DFT results

TaW (space group Cmme, No. 67) | DFT (r2SCAN) | volume: 17 Å³/atom
SnHfSi₂O₈ (space group C2/m, No. 12) | DFT-PBEsol | hole mass (harmonic mean over directions): 1.532 m_e | shear modulus (Hill average): 130.7 GPa | Young's modulus (Hill average): 333.3 GPa | Poisson's ratio (Hill average): 0.275 | longitudinal speed of sound in a polycrystal: 7.971 km/s
SiBr₄ (silicon(IV) bromide) (space group I-42m, No. 121) | DFT (LDA) | lowest optical phonon at the zone centre (negative if imaginary): 40.03 cm⁻¹
KAgSiF6 (space group P312), on the lattice of RbAgSiF6 | DFT-PBEsol | theoretical band gap: 3.2 eV
HfO2 (space group Pca21), -2% biaxial strain in the (001) plane | DFT (r2SCAN) | volume: 11 Å³/atom; vs experiment: unstrained HfO2 (P21/c): volume = 11.53 Å³/atom (diffraction)
GaAlSe₃ (space group Cc, No. 9) | PET-OMAD-S (machine-learned potential) | shear modulus (Hill average): 22.18 GPa | Young's modulus (Hill average): 53.69 GPa | highest zone-centre vibration of the computed cell: 400.7 cm⁻¹ | Poisson's ratio (Hill average): 0.210 | longitudinal speed of sound in a polycrystal: 3.657 km/s | transverse speed of sound in a polycrystal: 2.215 km/s
H3SBr (space group R3m), +3% uniaxial strain along [1-100] | optB88-vdW | volume: 15 Å³/atom
SrSeO₄ (strontium selenate) (space group I4₁/a, No. 88), (001) in-plane biaxial strain of -1.5% | hybrid DFT (HSE06) | theoretical band gap: 5.9 eV